r2SCAN run on NiTi4N3 (space group P63/mmc) finished: V/N = 10.7 Å3/atom
r2SCAN run on Sc2IrO5 (space group P-1) finished: V/N = 11.8 Å3/atom
r2SCAN run on Nb2PdSn2 (space group Imma) finished: V/N = 19.7 Å3/atom
r2SCAN+U run on Zn7Fe2O10 (space group R3m) finished: V/N = 11.5 Å3/atom
r2SCAN+rVV10 run on La2CoTiS5 (space group Pnma) finished: V/N = 20.2 Å3/atom
r2SCAN+U run on CuRhTiO4 (space group P4_122) finished: V/N = 10.9 Å3/atom
r2SCAN run on iron dinitride (space group Pa-3) finished: V/N = 8.1 Å3/atom
r2SCAN+rVV10 run on ScIn5S4 (space group P-3) finished: V/N = 25.9 Å3/atom
r2SCAN run on gamma-vanadium dihydride (space group Fm-3m), nonmagnetic calculation finished: V/N = 6.1 Å3/atom [measured: VH2 (Fm-3m): volume = 6.49 Å³/atom (diffraction)]
r2SCAN+U run on CoPd2ZrO6 (space group Imma) finished: V/N = 11.4 Å3/atom
r2SCAN+rVV10 run on Cd6TeSe5 (space group Pmm2) finished: V/N = 29.3 Å3/atom
r2SCAN run on Cu2TaO3 (space group P2/c) finished: V/N = 12.0 Å3/atom
r2SCAN run on TiCr2In (space group P4_2/mmc) finished: V/N = 17.1 Å3/atom
r2SCAN run on B20 cobalt monosilicide (space group P2_13) finished: V/N = 10.5 Å3/atom
r2SCAN run on Ga2MoO6 (space group Pbcn) finished: V/N = 10.5 Å3/atom
r2SCAN run on Y3CuO5 (space group P31m) finished: V/N = 15.3 Å3/atom